Compound	Space group	System	Functional	Remark	Result	experimental value
Mg2SnSiO6	R3	-	DFT (PBE)	without LO-TO splitting	highest optical phonon frequency at Γ 674 cm⁻¹	-
Ge3Sb4	P63/m	-	DFT (r2SCAN)	-	single-crystal elastic constant C11 43.52 GPa; single-crystal elastic constant C12 19.87 GPa; single-crystal elastic constant C13 24.15 GPa; single-crystal elastic constant C33 64.46 GPa; single-crystal elastic constant C44 -5.30 GPa	-
AlO3Y	R-3c	-	MACE-MPA-0+D3(BJ) (machine-learned potential)	doubtful: the cell is unstable against strain in DFT	bulk modulus B0 201 GPa	AlO3Y (GdFeO3-type perovskite, Pnma): bulk modulus 192 GPa (isothermal, from high-pressure compression)
TiSiO4	F-43m	-	DFT (PBE)	-	arithmetic mean of the Voigt and Reuss shear moduli 26.07 GPa; E_Hill 72.57 GPa; highest Γ-point phonon frequency of the simulation cell 1116 cm⁻¹	-
FPW	P-6m2	at p = 1 GPa	DFT-LDA	-	average volume per atom 13.9 Å³/atom	-
ordered Sn0.25Ge0.5Si0.25O2	Cmm2	-	PET-MAD-S 1.6 (machine-learned potential)	-	lowest ω_opt(Γ) (< 0 if imaginary) 162.5 cm⁻¹	-
SnPtS4	C2/m	+3% biaxial strain in the (001) plane	PET-MAD-S 1.6+D3(BJ) (machine-learned potential)	-	average volume per atom 21.9 Å³/atom	-
wurtzite CdS	P63mc	-	DFT (PBE)	-	single-crystal elastic constant C33 85.87 GPa; single-crystal elastic constant C44 15.03 GPa; Hill-averaged Poisson ratio 0.354; polycrystalline longitudinal elastic wave velocity vl 4.070 km s⁻¹; transverse elastic wave velocity in the polycrystal 1.936 km s⁻¹; elastic Debye temperature θD 218.8 K	C33 93.8 GPa, C44 14.7 GPa (hexagonal, single crystal, 293 K, ultrasonic), Poisson's ratio 0.38 (hexagonal, polycrystal, 293 K), longitudinal speed of sound 4.24 km/s (wurtzite), transverse speed of sound 1.76 km/s, Debye temperature 215 K (from elastic constants, low-temperature limit, T = 0)
AlGaInN3	Cc	-	SevenNet-0+D3(BJ) (machine-learned potential)	-	arithmetic mean of the Voigt and Reuss shear moduli 82.93 GPa; E_Hill 215.0 GPa; Hill-averaged Poisson ratio 0.296; empirically estimated Vickers hardness 12.52 GPa; polycrystalline longitudinal elastic wave velocity vl 7.088 km s⁻¹; transverse elastic wave velocity in the polycrystal 3.815 km s⁻¹	-
ordered Zr1.5Ti0.5N	Pm	+2.4% biaxial strain in (010), no Poisson relaxation	rev-vdW-DF2	-	density of states within about 0.4 eV of the Fermi energy 0.547 states/eV per atom	-
MgH4As2O8	P-1	-	SevenNet-0 (machine-learned potential)	without LO-TO splitting	highest optical phonon frequency at Γ 3206 cm⁻¹	-
Bi2Se3	Pnma	-2.4% biaxial strain in the (010) plane	PBE+D3(BJ)	-	strain energy per atom 6.667 meV atom⁻¹; mean in-plane normal stress in the tension-positive convention -1.692 GPa	-